{"compound": "MgTe3", "space_group": "P-421m", "method": "GGA-PBEsol", "remark": "doubtful", "atomic volume [Å^3/atom]": 33}
{"compound": "gamma-TiCu", "space_group": "P4/nmm", "system": "-2% uniaxial strain along [001]", "method": "GGA-PBE", "average lateral strain [%]": 0.747}
{"compound": "GeWSe4", "space_group": "#10", "method": "rev-vdW-DF2", "E_form [eV/atom]": -0.2}
{"compound": "NaBiS2", "space_group": "R-3m", "method": "GGA-PBE", "mass per unit volume [g/cm3]": 5.034, "mean nearest-neighbor separation [Å]": 2.878, "lattice constant a [Å]": 4.069, "cell parameter along the c axis [Å]": 20.44, "average distance from the Na site to its 6 nearest neighbors [Å]": 2.952}
{"compound": "VAlCSi", "space_group": "R3m", "method": "PET-OMat-S (machine-learned potential)", "polycrystalline shear modulus in the Voigt-Reuss-Hill approximation [GPa]": 85.20, "Hill-averaged Young's modulus [GPa]": 215.3, "C11 [GPa]": 245.6, "C12 [GPa]": 92.60, "C13 [GPa]": 94.41, "C33 [GPa]": 320.9}
{"compound": "GeO2", "space_group": "C2221", "method": "PBE+D3(BJ)", "computed smallest direct gap [eV]": 3.311, "measured": "GeO2 (rutile, P42/mnm): band gap = 4.68 eV (10 K, optical absorption)"}
{"compound": "WRe2SnTe8", "space_group": "#6", "system": "at 8 gigapascals", "method": "PBE+D3(BJ)", "electronic DOS in a window of about ±0.4 eV centered on the Fermi energy [states/eV per atom]": 0.525}
{"compound": "CaMnAsBi", "space_group": "#139", "system": "(001) biaxial strain, ε = +1.5%", "method": "r²SCAN", "largest local magnetic moment (spin contribution) [μ_B]": 3.936}
{"compound": "AlPS4", "space_group": "#23", "system": "(001) biaxial strain, ε = +2.4%", "method": "HSE", "computed VBM–CBM gap [eV]": 3.5}
{"compound": "MgCoO2", "space_group": "Pmn21", "method": "rigid-ion Morse (force field)", "remark": "not the ground state", "polycrystalline shear modulus in the Voigt-Reuss-Hill approximation [GPa]": 18.58, "Hill-averaged Young's modulus [GPa]": 52.64, "maximum phonon frequency at Γ (simulation cell) [cm⁻¹]": 670.8}
{"compound": "MgHg5S3Se3", "space_group": "#156", "method": "r²SCAN", "remark": "doubtful", "E_form [eV/atom]": -0.4}
{"compound": "HfWN2", "space_group": "#174", "system": "(0001) biaxial strain, ε = +1.5%", "method": "r²SCAN", "electronic DOS in a window of about ±0.4 eV centered on the Fermi energy [states/eV per atom]": 0.151, "E(ε) − E(0) [meV atom⁻¹]": 10.04, "average in-plane stress (σxx + σyy)/2 (tensile > 0) [GPa]": 9.461}